optB88-vdW predicts that PbSc2RuO6 (R3) has a density of states within about 0.2 eV of the Fermi level of 0.493 states/eV per atom, a spin polarisation near the Fermi level of -99.00 % and a largest spin moment on one atom of 1.387 μB.

PET-MAD-S 1.6 (machine-learned potential) gives TiNbWAl (P4mm) (at 5 GPa) a lowest optical phonon at the zone centre (negative if imaginary) of 153.6 cm⁻¹.

SevenNet-l3i5 (machine-learned potential) gives Cd3Zn3S2Se4 (Cm) (remark: without LO-TO splitting) a highest zone-center phonon frequency of 275 cm⁻¹.

MACE-MPA-0 (machine-learned potential) predicts that Pt2IrCu3 (P4/mmm) has a shear modulus (Hill average) of 64.06 GPa, a Young's modulus (Hill average) of 172.3 GPa, an elastic constant C11 of 317.0 GPa, an elastic constant C12 of 102.4 GPa, an elastic constant C13 of 161.2 GPa and an elastic constant C33 of 202.4 GPa.

LDA gives zinc-blende CdTe (uniaxially strained by -1.6% along [110]) (remark: without LO-TO splitting) a highest zone-center phonon frequency of 153 cm⁻¹. As measured, unstrained CdTe (F-43m) has a highest zone-centre phonon of 141 cm⁻¹ (Raman scattering).

mBJ predicts that Ti3Pt3Ge2Pb (I-4m2) has a theoretical band gap of 0.96 eV.

r2SCAN predicts that ZnIn2SiO6 (R3) has a theoretical smallest direct gap of 2.725 eV.

HSE06 gives Sr2AgAu3Al6 (P-6m2) a density of states within about 0.4 eV of the Fermi level of 0.264 states/eV per atom, a shear modulus (Hill average) of 47.08 GPa, a Young's modulus (Hill average) of 118.2 GPa, a highest zone-centre vibration of the computed cell of 357.4 cm⁻¹, an energy of mixing from SrAg2Al3 and SrAu2Al3 in the P6/mmm structure of -1.349 meV/atom and a Poisson's ratio (Hill average) of 0.256.

HSE06 predicts that Ta4CuGa (I422) (remark: without LO-TO splitting) has a highest zone-center phonon frequency of 278 cm⁻¹.

HSE06 gives Y2LuAlS6 (R3) a theoretical band gap of 3.18 eV.

r2SCAN predicts that chalcostibite CuSbS2 (at 4 GPa) has a lowest optical phonon at the zone centre (negative if imaginary) of 30.07 cm⁻¹, a mean lattice thermal conductivity at 300 K of 4.116 W/(m K) and a mean lattice thermal conductivity at 300 K with a single isotope of each element of 4.133 W/(m K). In the lab, CuSbS2 (Pnma) at ambient pressure shows a thermal conductivity of 1.5 W/(m K) (300 K).

HSEsol predicts that Mn3CoSn8 (P422) has a volume of 20.8 Å³ per atom.

PBEsol gives HgPb2I4 (C2/m) a mean electronic relative permittivity of 5.358 and a long-wavelength refractive index (mean over directions) of 2.315.

PET-OMat-S (machine-learned potential) predicts that Ba5SSe4 (Immm) has a formation energy of -2.05 eV per atom.

PBEsol gives Ga4Sn (C2/m) a density of states within about 0.2 eV of the Fermi level of 0.353 states/eV per atom, a Drude plasma energy (mean over directions) of 7.689 eV and a resistivity times mean free path, ρλ (mean over directions) of 10.08 10⁻¹⁶ Ω m².

HSE06 predicts that IrGe2 (Pnnm) has a density of states within about 0.4 eV of the Fermi level of 0.302 states/eV per atom.

WC gives Hf2GaN (P63/mmc) (ε = +1.5% along [1-100], all other strain components zero) (remark: doubtful) a density of states within about 0.2 eV of the Fermi level of 0.306 states/eV per atom.

HSE06 predicts that BeIn2SiN4 (I-42m) has a theoretical smallest direct gap of 2.526 eV.

HSE06+BSE gives GaAl4N5 (I-4) a refractive index at 589 nm with excitons of 2.176.

r2SCAN+D3(BJ)-ATM predicts that AlB2-type ScZn2 has a density of states within about 0.4 eV of the Fermi level of 0.610 states/eV per atom, a Drude plasma energy (mean over directions) of 5.688 eV, a Drude plasma energy (in the basal plane) of 4.877 eV, a Drude plasma energy (along c) of 7.035 eV, a resistivity times mean free path, ρλ (mean over directions) of 9.881 10⁻¹⁶ Ω m² and a resistivity times mean free path, ρλ (in the basal plane) of 12.95 10⁻¹⁶ Ω m².

PBEsol gives Sr2CdBi2 (Cmc21) (remark: without LO-TO splitting) a highest zone-center phonon frequency of 146 cm⁻¹.

HSE06 gives Rb2VMnF6 (Fm-3m) a lattice constant a of 8.457 Å, a density of 4.292 g/cm³ and a mean distance to the nearest neighbour of 2.280 Å.

rev-vdW-DF2 predicts that MgCuAl (I4mm) has a density of states within about 0.2 eV of the Fermi level of 0.314 states/eV per atom and a mean Fermi velocity of 9.910 10⁵ m/s.

PBEsol+D3(BJ) predicts that GeSe2O8 (C2/m) has a mean electron effective mass of 0.55 electron masses.

PET-OMat-S (machine-learned potential) gives Pb4Se2STe (Pm) a volume of 37.6 Å³ per atom.

HSE06 gives AlNb2C2 (Immm) (constrained to the ZrNb2C2 lattice) a theoretical band gap of 0.00 eV.

HSE06 predicts that Mg2YZn3 (P4/mmm) (remark: doubtful) has a density of states within about 0.2 eV of the Fermi level of 0.343 states/eV per atom.

PBEsol on HSE06 bands + spin-orbit coupling predicts that BaTaNO2 (P4mm) has an electron mobility at 300 K (mean over directions) of 56.04 cm²/(V s), an electron mobility at 300 K (in the basal plane) of 78.69 cm²/(V s) and an electron mobility at 300 K (along c) of 10.74 cm²/(V s).

PBEsol predicts that ScIn4N5 (I-4m2) (remark: doubtful: the gap is so narrow that the bands may be inverted) has a mean electron effective mass of 0.08 electron masses.

DD-r2SCANH predicts that SrS2 (I4/mcm) has a theoretical smallest direct gap of 3.667 eV.

HSE06 gives Mn2FePd (Pmm2) (at 4 GPa) (remark: doubtful: the cells may be in different spin or electronic states, so their differences needn't come from the stated change) a volume of 14.9 Å³ per atom.

HSE06 gives V5FeRu2 (Cmmm) a formation energy of -0.22 eV per atom.